Simulation summary

| Compound | Space group | Case | Theory | Remark | Result | measured |
|---|---|---|---|---|---|---|
| Co6HfZr2Si6 (cobalt hafnium zirconium silicide) | No. 12 | ε_biax = -0.8% in the (001) plane | r2SCAN | - | a-axis lattice constant 14.10 Å; b-axis length 5.209 Å; c-axis length 5.485 Å; mass density 7.489 g/cm³; mean nearest-neighbour distance 2.338 Å; min. Zr–1NN distance 2.845 Å | - |
| WO2 (tungsten oxide) | - | 2D sheet | HSE06 | - | calculated lowest direct bandgap 2.648 eV | - |
| ScZnInO4 (scandium zinc indium oxide) | No. 160 | ε_biax = +2% in the (0001) plane | PBE | - | atomic volume 13.4 Å^3/atom | - |
| SnPbO2 | P4mm | -4.5% biaxial strain in the (001) plane | PBE+D3(BJ) | - | out-of-plane strain ε⊥ for the (001) orientation 5.030 % | - |
| Mn4 Se1 Te3 | No. 99 | ε_biax = +0.5% in the (001) plane | LDA | - | net magnetic moment μ 0.00 μB/atom | - |
| C1 Mo1 N1 Zr1 | No. 156 | - | LDA | - | atomic volume 11.2 Å^3/atom | - |
| InGa3Te4 (indium gallium telluride) | No. 156 | uniaxial strain ε = +1% along [1-100] | HSE06@PBE | - | calculated band-gap energy 0.59 eV | - |
| Al4 As3 Sb1 | No. 38 | - | PET-OMat-S (machine-learned potential) | - | frequency of the lowest Γ-point optical mode (negative values denote imaginary frequencies) 52.12 cm-1 | - |
| Mo1 Re1 S2 Te2 | No. 156 | ε_biax = -4.5% in the (0001) plane | PBE+D3(BJ) | - | atomic volume 18.8 Å^3/atom | - |
| Ga3 S1 Te2 | No. 139 | P = 3 GPa | SevenNet-l3i5 (machine-learned potential) | - | atomic volume 22.6 Å^3/atom | - |
| InBr (indium bromide) | - | 2D sheet | PBEsol | - | directionally averaged hole effective mass (harmonic mean) 0.480 m_0 | - |
| Sr2HfZrO6 (strontium hafnium zirconium oxide) | No. 123 | - | PBE | - | atomic volume 14.4 Å^3/atom | - |
| ScY2AlO6 | R3 | - | r2SCAN | doubtful | directionally averaged hole effective mass (harmonic mean) 1.881 m_0 | - |
| Ti2CoNi3Si6 (titanium cobalt nickel silicide) | No. 38 | uniaxial strain ε = +1% along [001] | PBEsol | - | a-axis lattice constant 3.828 Å; b-axis length 10.97 Å; c-axis length 7.776 Å; mass density 5.075 g/cm³; mean nearest-neighbour distance 2.339 Å; min. Ni–1NN distance 2.334 Å | - |
| Li | Fm-3m | - | LDA | - | density of states within about 0.2 eV of the Fermi energy 0.500 states/eV per atom; ⟨vF⟩ 7.741 10⁵ m/s; Hill shear modulus 5.96 GPa; VRH Young's modulus 15.78 GPa; c11 17.61 GPa; c12 13.64 GPa | Li (bcc, Im-3m): shear modulus = 4.23 GPa, Young's modulus = 11.5 GPa |
| Ge1 Mg2 N4 Si1 | No. 82 | P = 10 GPa | PBEsol | - | a-axis lattice constant 4.610 Å; c-axis length 7.959 Å; mass density 4.033 g/cm³; mean nearest-neighbour distance 1.826 Å; min. N–1NN distance 1.735 Å; maximum first-shell bond length around nitrogen 2.054 Å | - |
| La2Mn2I (lanthanum manganese iodide) | No. 187 | +4.5% [1-100]/[0001] shear strain | PBEsol | doubtful | density of states within about 0.2 eV of the Fermi energy 1.092 states/eV per atom; energy relative to the unstrained structure 4.927 meV atom⁻¹ | - |
| In4 P3 Sb1 | No. 38 | - | PBE | - | Hill shear modulus 26.49 GPa; VRH Young's modulus 67.79 GPa; polycrystalline Poisson's ratio ν (Hill average) 0.280; Vickers hardness (empirical model) 4.000 GPa; longitudinal wave speed cL in a polycrystal 4.223 km s⁻¹; transverse sound velocity vt of the polycrystalline aggregate 2.336 km s⁻¹ | - |
| tetragonal SiS2 | I-42d | -3% uniaxial strain along [100] | PBE | - | atomic volume 22.5 Å^3/atom | unstrained SiS2 (I-42d): volume = 21.34 Å³/atom (diffraction) |
| TaReTe4 (tantalum rhenium telluride) | No. 187 | - | LDA+SOC | - | density of states within about 0.2 eV of the Fermi energy 0.756 states/eV per atom | - |
| AgS3 (silver sulfide) | No. 229 | - | PBEsol | - | atomic volume 16.6 Å^3/atom | - |
| VCr2O6 | P42/mnm | - | PET-OMat-S (machine-learned potential) | - | atomic volume 10.2 Å^3/atom | - |
| S1 Se1 W1 | No. 187 | - | vdW-DF-cx | - | atomic volume 18.9 Å^3/atom | - |
| L12 ScGa3 | No. 221 | - | LDA | - | Hill shear modulus 48.27 GPa; VRH Young's modulus 123.0 GPa; c11 161.0 GPa; c12 55.34 GPa; c44 45.44 GPa; polycrystalline Poisson's ratio ν (Hill average) 0.274 | - |
| Sr2HfRuO6 (strontium hafnium ruthenium oxide) | No. 127 | ε_biax = -1% in the (001) plane | r2SCAN | - | density of states within about 0.4 eV of the Fermi energy 0.351 states/eV per atom; energy relative to the unstrained structure 3.001 meV atom⁻¹; ⟨σ∥⟩ (tension positive) -3.727 GPa | - |
| Ti3Pb2S2 (titanium lead sulfide) | No. 166 | - | LDA | - | atomic volume 19.8 Å^3/atom | - |
| CdF2 (cadmium fluoride) | No. 136 | - | SevenNet-l3i5 (machine-learned potential) | - | atomic volume 16.1 Å^3/atom | CdF2 (Fm-3m): volume = 13.03 Å³/atom (diffraction) |
| InS (indium sulfide) | - | 2D sheet | LDA | - | valence band maximum below the vacuum level 6.55 eV | - |
| Fe2Rh3In | P-3m1 | +1% biaxial strain in the (11-20) plane, other dimensions held | PET-OMat-S (machine-learned potential) | - | energy relative to the unstrained structure 3.373 meV atom⁻¹; ⟨σ∥⟩ (tension positive) 3.595 GPa | - |
| Li2Co3TaO8 (lithium cobalt tantalum oxide) | No. 166 | - | PBEsol | - | a-axis lattice constant 5.770 Å; c-axis length 13.87 Å; mass density 6.225 g/cm³; mean nearest-neighbour distance 1.907 Å | - |
| LiF (lithium fluoride) | No. 216 | P = 6 GPa | LAK | - | atomic volume 9.1 Å^3/atom | LiF (Fm-3m) at ambient pressure: volume = 8.17 Å³/atom (diffraction) |
| In3GaAs4 (indium gallium arsenide) | No. 38 | - | PBE | - | atomic volume 28.4 Å^3/atom | - |